Computed values

triclinic InClBr2 (space group P1), two-dimensional crystal, 2 layers by rVV10 => VBM depth below vacuum 7.38 eV
SrHfP2 (space group R3m), (11-20) surface, 11.5 Å film by r2SCAN => VBM depth below vacuum 3.42 eV
monoclinic Sb2SeTe2 (space group P2_1/m), two-dimensional crystal, 2 layers by TASK => VBM depth below vacuum 4.79 eV
In2PbF4, sheet by vdW-DF2 => VBM depth below vacuum 5.66 eV
SnAu2F8, Hg substituting for Au in a sheet, 1 in 6 by PBEsol => VBM depth below vacuum 8.23 eV
monoclinic Sn2Ge2S3Se5 (space group Pm), two-dimensional crystal, 3 layers by MVS (remark: doubtful) => VBM depth below vacuum 6.77 eV
HfPtSe2Te2 (space group Cm), sheet, 3 layers by HSE06+D3(BJ) (remark: doubtful) => VBM depth below vacuum 5.22 eV
PdSnSe4, neutral selenium vacancy defect (Vac_Se) (next to 2 Pd and 1 Sn) in a sheet, 36-atom cell by HSEsol (remark: doubtful) => VBM depth below vacuum 5.87 eV
hexagonal LaFI2 (space group P6_3/mmc), two-dimensional crystal, 4 layers by TPSS => VBM depth below vacuum 6.51 eV
NaAlP2Se6, neutral aluminum on the sodium site (Al_Na) in a sheet, 40-atom cell by PBEsol => VBM depth below vacuum 4.23 eV
CaSnO3 (space group Pnma), (100) surface, 11.4 Å film by N12 => VBM depth below vacuum 6.08 eV [measured: CaSnO3 (Pnma): ionisation energy = 8.305 eV (film, 12 nm, in situ UPS)]
cubic RhAsS (001) (space group P2_13), 11.5 Å film by r2SCAN+D3(BJ) => VBM depth below vacuum 5.17 eV
GaSF, germanium-for-gallium substitution (Ge_Ga) in a sheet, 1 in 12 by BLYP => VBM depth below vacuum 6.05 eV
hexagonal ordered Sn0.5Ge0.5 (10-10) (space group P6_3mc), 7.5 Å film, hydrogen-capped by PBEsol => VBM depth below vacuum 4.56 eV
tetragonal BaIn2Te4 (101) (space group P4/nbm), 10.9 Å film by vdW-DF3-opt2 => VBM depth below vacuum 5.35 eV
tetragonal Cd2SPo (110) (space group I-42d), 4.4 Å film by MS0 => VBM depth below vacuum 5.53 eV